When a 2D form of WHfTe4 (using the WMoTe4 cell parameters) is calculated with r2SCAN, the calculated energy gap is 0.0 eV.
We ran PBE on CoNiSi4 in P4/mmm, No. 123 ((001) plane strained biaxially by -2.4%) and found that its calculated energy gap is 0.0 eV.
When W4MoN5 in Cm, No. 8 (external pressure of 12 GPa) is calculated with LDA (VWN), the calculated energy gap is 0.0 eV.
We ran PBE0 on Mg3SiGe2N6 in P31m, No. 157 (P31m site ordering, fraction of unlike pairs = 67%) and found that its calculated energy gap is 2.5 eV.
When LaGe2SbTe5 in P3m1, No. 156 is calculated with PBE, the calculated energy gap is 0.6 eV.
When Pt2In3 in P-3m1 is calculated with PBEsol, the calculated energy gap is 0.0 eV.
When CuSbZr2O6 in P4/mmm, No. 123 is calculated with PBE+U, the calculated energy gap is 0.6 eV.
We ran LDA on Hg4BeTe5 in Imm2, No. 44 and found that its calculated energy gap is 0.0 eV.
We ran PBE on WMoMnB2 in Cmmm, No. 65 and found that its calculated energy gap is 0.0 eV.
We ran PBE on BiTaC2 in P63mc, No. 186 and found that its calculated energy gap is 0.0 eV.
When MoVP2I2 in P-6m2, No. 187 (external pressure of 1.5 GPa) is calculated with rev-vdW-DF2, the calculated energy gap is 0.0 eV.
When SnGeSi2O8 in P2/m, No. 10 is calculated with PBE, the calculated energy gap is 2.0 eV.
When Sr2SnTiO6 in Pmm2, No. 25 is calculated with PBE+U, the calculated energy gap is 2.1 eV.
We ran HSE06@PBE on CdLu2S4 in Fd-3m (on the lattice of MgLu2S4) and found that its calculated energy gap is 2.1 eV. Experimentally, unstrained CdLu2S4 (Fd-3m) has a band gap of 2.5 eV (powder, 300 K, optical).
We ran HSE06 on Cs6CuAgO2 in P-6m2, No. 187 ((0001) plane strained biaxially by -1%) (remark: doubtful: the k-points may have missed a band edge, or a crossing of bands) and found that its calculated energy gap is 2.3 eV.
When TaPO5 in C2/c, No. 15 ((100) plane strained biaxially by -2.4%) is calculated with HSE06@PBE, the calculated energy gap is 5.6 eV.